DFT results

RTP (RbTiO5P) by vdW-DF3-opt2 → shear modulus of a randomly oriented polycrystal 52.7 GPa, isotropic modulus of elasticity E 131 GPa, isotropic Poisson ratio ν 0.246, elastic tensor component C11 161 GPa, elastic tensor component C12 42.1 GPa, elastic tensor component C13 47.0 GPa
monoclinic NbSmO4 by PBE0 → volume per atom 12.9 Å^3/atom
PtGd (#62) by HSE06+D3 → magnetic moment 3.58 μB/atom; vs expt.: net moment = 3.35 μB/atom (at 4.2 K, from the spontaneous magnetisation)
Fe2LuO4 (#166) by r²SCAN → crystal cohesive energy 5.93 eV per atom
NbF5 (C2/m), on the r2SCAN+rVV10 structure by diffusion Monte Carlo → crystal cohesive energy 5.09 eV per atom
spinel Cr2CoO4 by HSEsol → calculated band gap 3.70 eV; vs expt.: band gap = 2.5 eV (single crystal, 10 K, optical conductivity onset from reflectivity)
Mo3Zn2O8 (#186), based on the r²SCAN + U crystal structure by an optimally tuned hybrid with spin-orbit coupling → calculated min. direct gap 2.97 eV; vs expt.: smallest direct gap = 1.9 eV (single crystal, photoelectrochemical photocurrent spectrum)
zircon-type CrYO4 by r²SCAN0 → elastic tensor component C33 347 GPa, elastic tensor component C44 55.5 GPa, elastic tensor component C66 17.5 GPa
Nb4Sr5O15 (#165) by revPBE → lattice parameter a 5.745 Å, c-axis length 23.447 Å; vs expt.: a = 5.666, c = 22.968 Å (293 K, diffraction)
K4Si23 (#223) by rVV10 → longitudinal acoustic velocity (vL) 7.47 km/s, speed of sound (shear) 4.54 km/s, Debye temperature θD 543 K; vs expt.: Debye temperature = 577 K (type-I clathrate)
rocksalt SrO by BEEF-vdW → shear modulus of a randomly oriented polycrystal 54.8 GPa, isotropic modulus of elasticity E 134 GPa, isotropic Poisson ratio ν 0.224, elastic tensor component C11 156 GPa, elastic tensor component C12 43.6 GPa, elastic tensor component C13 43.6 GPa; vs expt.: shear modulus = 58.7 GPa (300 K, Hill average of single-crystal elastic constants), Young's modulus = 143 GPa (cubic, polycrystal, 293 K, isotropic average from single-crystal data), Poisson's ratio = 0.235 (isotropic average of measured elastic constants), C11 = 175.47 GPa (rock salt, 298 K), C12 = 43.5 GPa (cubic, single crystal, 300 K)
Sr3Ga3TaSi2O14 (P321) by revPBE → lattice parameter a 8.487 Å, c-axis length 5.162 Å; vs expt.: a = 8.293, c = 5.077 Å (single crystal, single-crystal X-ray diffraction)
Ga5Y3O12 (#230) by HSEsol → shear modulus of a randomly oriented polycrystal 94.2 GPa, isotropic modulus of elasticity E 242 GPa, isotropic Poisson ratio ν 0.283, elastic tensor component C11 304 GPa, elastic tensor component C12 126 GPa, elastic tensor component C13 126 GPa; vs expt.: shear modulus = 92 GPa (garnet, single crystal, average from measured elastic constants, Brillouin scattering), Young's modulus = 235 GPa (garnet, single crystal, average from measured elastic constants, Brillouin scattering), Poisson's ratio = 0.28 (garnet, single crystal, average from measured elastic constants, Brillouin scattering), C11 = 290.3 GPa (garnet, single crystal, 300 K), C12 = 117 GPa (garnet)
scacchite (MnCl2) (R-3m) by PBE+D3 (remark: D3 may have made this false; in its own antiferromagnetic order) → magnetic moment 0.00 μB/atom
Co2SiO4 (#62) by revPBE+D3 (remark: D3 may have made this false) → lattice parameter a 10.192 Å, b-axis length 5.965 Å, c-axis length 4.822 Å; vs expt.: a = 10.302, b = 6.003, c = 4.782 Å (diffraction, on the paper's own axes)
avicennite (Tl2O3) by BEEF-vdW → lattice parameter a 10.838 Å; vs expt.: a = 10.543 Å (avicennite, diffraction)
GdCd4O(BO3)3 (Cm) by r²SCAN0 (remark: in its own antiferromagnetic order) → magnetic moment 0.00 μB/atom
TmAu3 (Pmmn) by GGA-PBE → volume per atom 19.7 Å^3/atom; vs expt.: volume = 18.83 Å³/atom (diffraction)
Pt (Fm-3m) by vdW-DF-cx → shear modulus of a randomly oriented polycrystal 60.9 GPa, isotropic modulus of elasticity E 170 GPa, isotropic Poisson ratio ν 0.399, elastic tensor component C11 346 GPa, elastic tensor component C12 250 GPa, elastic tensor component C13 250 GPa; vs expt.: shear modulus = 59.7 GPa, Young's modulus = 170 GPa (polycrystal, wire), Poisson's ratio = 0.39 (fcc, 293 K), C11 = 346.7 GPa (fcc, 298 K), C12 = 250.7 GPa (fcc, 298 K)
langasite-type TaGa3Ca3Si2O14 by HSE06, corrected for spin-orbit coupling → ΔHf -2.77 eV per atom
Ruddlesden-Popper TiSr2O4 (#139) by HSE → calculated min. direct gap 3.76 eV
Li2WO6Te (#14), at the r²SCAN equilibrium geometry by G0W0 from r²SCAN, plus r²SCAN's shift by spin-orbit coupling → calculated min. direct gap 5.69 eV
LiInS2 (Pna21), on the r2SCAN structure by mBJ → calculated band gap 3.43 eV; vs expt.: band gap = 3.59 eV (298 K)
xenotime ErPO4 by revTPSS → ΔHf -3.08 eV per atom; vs expt.: formation enthalpy = -1985 kJ/mol (powder, 298 K, oxide-melt drop solution calorimetry)